Simulation summary

revPBE gives B₄P₃N [No. 215] a calculated energy gap of 0.8 eV.

PET-OMAD-S (machine-learned potential) gives GaVC2 [P3m1] (remark: without LO-TO splitting) a maximum zone-center phonon frequency (no LO-TO splitting) of 701 cm⁻¹.

PBEsol+D3(BJ) gives a neutral native phosphorus interstitial (Pᵢ) in NaCdP [No. 186] (simulation box of 24 atoms) (remark: doubtful: the moment doesn't fit the electron count, so bands are partly filled on this k-mesh) a net magnetic moment of the simulation cell (spin only) of 0.734 μB and a highest spin moment of any atom of 0.221 μB.

revPBE+D3(BJ) gives AgCuS [No. 63] (remark: doubtful: it includes the strain energy of another functional's geometry) an E_f of -0.1 eV atom⁻¹.

rev-vdW-DF2 gives MoSeTe [No. 12] a V/N of 23 Å3/atom.

GGA-PBE gives WMoGeSi₃ [No. 38] an E_f of -0.3 eV atom⁻¹.

HSE06@PBE predicts that rock-salt RbH [No. 225] has a calculated energy gap of 3.9 eV. Experimentally, it has a band gap of 4.91 eV (powder, optical transmission).

GGA-PBE predicts that a ZrMoN₂(112̄0) slab [No. 187] (4.5 Å thick film) has a workfunction of 3.4 eV.

PBEsol+D3 predicts that calcite (CaCO₃) has a V/N of 12 Å3/atom. In experiments on it, the volume is 12.29 Å³/atom (298 K, diffraction).

GGA-PBE predicts that Pd substituting for Ag in Ag [Fm-3m] (1 in 27) (remark: doubtful) has a ΔE_sub of -0.4 eV.

r²SCAN predicts that an Al₄PAsSb₂(010) slab [No. 8] (8.3 Å thick film) has an average distance from each atom to its closest neighbor of 2.450 angstrom, a z_max − z_min of the slab's atomic positions of 7.239 angstrom and a shortest nearest-neighbor distance of 2.324 angstrom.

GGA-PBEsol gives a C11b WSi₂(001) slab (11.7 Å thick film) a density of states N(E) averaged over approximately EF ± 0.2 eV of 0.516 states/eV per atom.